r2SCAN meta-GGA predicts that Sr3Hf2ZrO9 in P4/mmm has a lattice constant a of 4.120 Å, a lattice constant c of 12.36 Å, a density of 6.764 g/cm³ and a mean distance to the nearest neighbour of 2.226 Å. rev-vdW-DF2 predicts that ScGe2SbTe5 in P3m1 has a lattice constant a of 4.214 Å, a lattice constant c of 17.06 Å, a density of 6.013 g/cm³ and a mean distance to the nearest neighbour of 2.932 Å. DFT (PBE) predicts that Er3Ni20C6 in Fm-3m has a lattice constant a of 10.66 Å. r2SCAN meta-GGA gives Ti5Al2C3 in R-3m (+3% biaxial strain in the (0001) plane) a lattice constant a of 3.159 Å, a lattice constant c of 47.87 Å, a density of 3.966 g/cm³, a mean distance to the nearest neighbour of 2.287 Å, a shortest distance from Ti to its first shell of neighbours of 2.103 Å and a longest distance from Ti to its first shell of neighbours of 2.231 Å. Experimentally, unstrained Ti5Al2C3 (R-3m) has a = 3.064, c = 48.23 Å (powder, X-ray diffraction). DFT (PBEsol) predicts that Al2PSb in P-4m2 has a lattice constant a of 4.100 Å, a lattice constant c of 5.817 Å, a density of 3.510 g/cm³ and a mean distance to the nearest neighbour of 2.470 Å. DFT (PBE) gives La4InSnSi4 in P4/m (at p = 6 GPa) a lattice constant a of 7.281 Å, a lattice constant c of 4.420 Å, a density of 6.390 g/cm³, a mean distance to the nearest neighbour of 2.751 Å, a shortest distance from Sn to its first shell of neighbours of 2.959 Å and a longest distance from Sn to its first shell of neighbours of 2.959 Å. r2SCAN meta-GGA predicts that Cd3Al2Ge3C2 in P-6m2 (at p = 3 GPa) has a lattice constant a of 3.772 Å, a lattice constant c of 14.89 Å, a density of 5.731 g/cm³, a mean distance to the nearest neighbour of 2.227 Å and a mean distance from the Al site to its 3 nearest neighbours of 2.560 Å. DFT (PBEsol) predicts that IrPtSi2 in P2_1/m (-1.5% biaxial strain parallel to (100)) has a lattice constant a of 5.475 Å, a lattice constant b of 3.497 Å, a lattice constant c of 5.944 Å, a density of 12.94 g/cm³, a mean distance to the nearest neighbour of 2.395 Å and a shortest distance from Ir to its first shell of neighbours of 2.380 Å. PBE+D3(BJ) predicts that W2SSe3 in P3m1 has a lattice constant a of 3.248 Å, a lattice constant c of 12.62 Å, a density of 9.169 g/cm³, a mean distance to the nearest neighbour of 2.494 Å, a shortest distance from S to its first shell of neighbours of 2.419 Å and a longest distance from S to its first shell of neighbours of 2.419 Å. DFT (PBEsol) predicts that δ-Ni5Ga3 (under uniaxial strain of +2% in the [001] direction) has a lattice constant a of 6.578 Å, a lattice constant b of 7.418 Å, a lattice constant c of 3.769 Å, a density of 9.077 g/cm³, a mean distance to the nearest neighbour of 2.433 Å and a shortest distance from Ni to its first shell of neighbours of 2.383 Å. In the lab, Ni5Ga3 (Cmmm) shows a = 6.72, b = 7.53, c = 3.77 Å (diffraction, on the paper's own axes). r2SCAN meta-GGA predicts that HfPtSi2 in Pmc21 has a lattice constant a of 3.272 Å, a lattice constant b of 6.690 Å, a lattice constant c of 6.037 Å, a density of 10.80 g/cm³, a mean distance to the nearest neighbour of 2.545 Å and a shortest distance from Pt to its first shell of neighbours of 2.479 Å. DFT (PBEsol) gives IrNiGe in P63/mmc a lattice constant a of 4.169 Å, a lattice constant c of 5.262 Å, a density of 13.56 g/cm³ and a mean distance to the nearest neighbour of 2.482 Å.